Computed values

| Compound | Symmetry | System | Method | Remark | Volume [Å3/atom] | expt. |
|---|---|---|---|---|---|---|
| orthorhombic ZnCd3Te4 | Amm2, no. 38 | +1.5% uniaxial deformation along [100] | PET-OMat-S+D3(BJ) (machine-learned potential) | - | 33.1 | - |
| Cs2KCuF6 | Fm-3m | -1.6% biaxial strain in the (111) plane | WC | - | 17.0 | - |
| tetragonal Bi2O2ClBr | P4mm, no. 99 | - | hybrid DFT (HSE06) | doubtful: it relaxed to a cell whose proportions differ from the given one's by over 8% | 21.3 | - |
| trigonal KCsAsH | P3m1, no. 156 | - | MACE-MPA-0 (machine-learned potential) | - | 35.3 | - |
| tetragonal WZrGeSi3 | P4mm, no. 99 | - | DFT (r2SCAN) | - | 15.3 | - |
| orthorhombic RhIrCa2N2 | Pmmm, no. 47 | - | DFT (PBEsol) | - | 15.7 | - |
| tetragonal NiTa | P4/mmm, no. 123 | - | r2SCAN+rVV10 | - | 13.9 | - |
| trigonal PtSn2Zr2S10 | P-3m1, no. 164 | - | r2SCAN+D3(BJ) | - | 21.9 | - |
| Al3PSb2 | P3m1 | - | LAK | - | 27.2 | - |
| orthorhombic Rh3Ru | Pmmm, no. 47 | - | PET-MAD-S 1.6 (machine-learned potential) | - | 13.6 | - |
| monoclinic In3Na2Br5 | C2/m, no. 12 | - | BLYP | - | 35.5 | - |
| trigonal SnSe | P3m1, no. 156 | +2.4% biaxial strain parallel to (0001) | rVV10 | doubtful: it relaxed to a cell whose proportions differ from the given one's by over 8% | 32.0 | unstrained SnSe (Fm-3m): volume 27.27 Å³/atom (diffraction) |
| hexagonal AuTi4SiC2 | P-6m2, no. 187 | - | hybrid DFT (HSE06) | - | 13.2 | - |
| Ga2AlSb3 | Cm | - | r2SCANh+SOC | - | 28.8 | - |
| trigonal AlSc2F9 | P-3m1, no. 164 | -0.8% biaxial strain parallel to (0001) | r2SCAN+D3(BJ)-ATM | - | 14.5 | - |
| AgCu2AsTe4 | I-42m | - | rev-vdW-DF2 | - | 29.5 | - |
| cubic AgLuFr2Br6 | Fm-3m, no. 225 | +0.75% uniaxial deformation along [110] | DFT (r2SCAN) | - | 35.4 | - |
| rocksalt ScN | Fm-3m, no. 225 | -3% biaxial strain parallel to (110) | OFR2 | - | 10.8 | unstrained ScN (Fm-3m): volume 11.46 Å³/atom (diffraction) |
| orthorhombic InRbSe | Cmcm, no. 63 | - | DFT (r2SCAN) | - | 33.9 | - |
| trigonal AlSiP | P3m1, no. 156 | -4.5% biaxial strain parallel to (0001) | DFT (r2SCAN) | - | 19.1 | - |
| orthorhombic Cu2SiS3 | Cmc2_1, no. 36 | -3% biaxial strain parallel to (001) | PBE0-1/3 | - | 17.1 | - |
| chalcopyrite CuBS2 | - | +2% biaxial strain parallel to (110) | MS-PBEl | - | 14.6 | - |
| trigonal LaLi2NaSb2 | P-3m1, no. 164 | - | rSCAN | - | 24.7 | - |
| cubic Al3InP4 | P-43m, no. 215 | - | r2SCAN+D3(BJ) | - | 21.4 | - |